First-principles data

Fe7Pt [Im-3m, no. 229] (on the lattice of Fe7Ni) was studied in DFT-HSE06, where its wavenumber of the lowest-lying optical phonon at the Brillouin zone centre (negative if imaginary) equals 107.8 cm^-1.

TlGaPAs [R3m, no. 160] was studied in WC, where its electronic DOS in a window of about ±0.2 eV centered on the Fermi energy equals 0.034 states/eV per atom.

Mg2Pt3Si [R-3m, no. 166] was studied in SG4, where its volume equals 15.8 A^3/atom.

Within TASK, BaVZnF6 [P312, no. 149] is found to have a highest spin magnetic moment among all atomic sites of 2.801 Bohr magnetons.

Within DFT (LDA), WCuAl4 [I4/mmm, no. 139] (remark: without LO-TO splitting) is found to have a maximum zone-center phonon frequency (no LO-TO splitting) of 420 cm^-1.

HfV3C4 [Pm-3m] was studied in PET-MAD-S 1.6 (machine-learned potential), where its volume equals 9.9 A^3/atom.

Within DFT-PBEsol, ordered Ta1.5Nb1.5Ir [Pmm2, no. 25] (remark: without LO-TO splitting) is found to have a maximum zone-center phonon frequency (no LO-TO splitting) of 306 cm^-1.

CaBi2HfO6 [R3, no. 146] was studied in MACE-MPA-0 (machine-learned potential), where its arithmetic mean of the Voigt and Reuss shear moduli equals 29.88 GPa, its polycrystalline Young's modulus (Hill) equals 80.12 GPa, its elastic stiffness coefficient c11 equals 154.4 GPa, its elastic stiffness coefficient c12 equals 101.1 GPa, its elastic stiffness coefficient c13 equals 43.02 GPa and its elastic stiffness coefficient c33 equals 107.8 GPa.

Within mBEEF, Ta2Zr2GeSi [P4mm, no. 99] is found to have an E_f of -0.23 eV/atom.

HfRuVN3 [Imm2, no. 44] (on the lattice of HfTiVN3) was studied in DFT-PBEsol, where its ⟨d_NN⟩ equals 2.062 Å and its mean distance d_avg of the 6 nearest atoms from the Ru site equals 2.172 Å.

Within PBEsol+D3(BJ), KAg2PSe4 [I-42m, no. 121] (on the lattice of KAg2PS4) is found to have a calculated VBM–CBM gap of 0.38 eV.

K3PbSe3 [C2/m, no. 12] was studied in PET-MAD-S 1.6 (machine-learned potential), where its elastic Debye temperature θ_D equals 143.7 K.

Within r²SCAN+D3(BJ), Ba3Al2WO9 [P-3m1] (remark: doubtful) is found to have a m_h* (harmonic average over directions) of 1.337 m_0.

InGaAl2O6 [R-3, no. 148] (-1% uniaxial strain along [0001]) was studied in DFT-r2SCAN, where its elastic strain energy equals 0.907 meV per atom and its tension-positive uniaxial stress equals -2.777 GPa.

Within vdW-DF-C09, WC-type ZrTe is found to have a calculated VBM–CBM gap of 0.00 eV.

Ni2Ga2Al [P-3m1, no. 164] (+0.5% biaxial strain in the (0001) plane) was studied in PET-OMAD-S (machine-learned potential), where its elastic strain energy equals 0.579 meV per atom and its mean biaxial stress (tension positive) equals 1.374 GPa.

Within DFT-HSE06, TlCdRhCl6 [P312, no. 149] (+0.5% biaxial strain in the (10-10) plane) is found to have a calculated VBM–CBM gap of 3.29 eV.

SrIrCuZn [R3m] (-0.5% uniaxial strain along [1-100]) was studied in PBEsol+SOC, where its electronic DOS in a window of about ±0.2 eV centered on the Fermi energy equals 0.446 states/eV per atom and its average electron speed at the Fermi level equals 4.462 10⁵ m/s.

Within DFT-PBEsol, BeGaAlTe4 [I-4, no. 82] (+0.8% biaxial strain in the (001) plane) (remark: without LO-TO splitting) is found to have a maximum zone-center phonon frequency (no LO-TO splitting) of 460 cm^-1.

BaCaS2O8 [R-3, no. 148] was studied in DFT-PBEsol, where its E_f equals -2.31 eV/atom.

YNbO4 [P2/c, no. 13] (at 7.5 GPa) was studied in AM05, where its volume equals 11.5 A^3/atom. Experiment gives YNbO4 (C2/c) at ambient pressure a volume of 12.22 Å³/atom (diffraction).

Ta2Pb2CGe3 [Pmm2] was studied in DFT-HSE06, where its calculated VBM–CBM gap equals 0.00 eV.

ScAs3Se6 [R3m, no. 160] was studied in HSE06+D3(BJ), where its calculated minimum direct band gap equals 1.109 eV.

Within DFT-HSE06, ErNbSi [P4/nmm, no. 129] (remark: doubtful: the run may have ended in a false, metastable or unconverged electronic or spin state) is found to have a magnetic moment per atom of 0.77 μB/atom.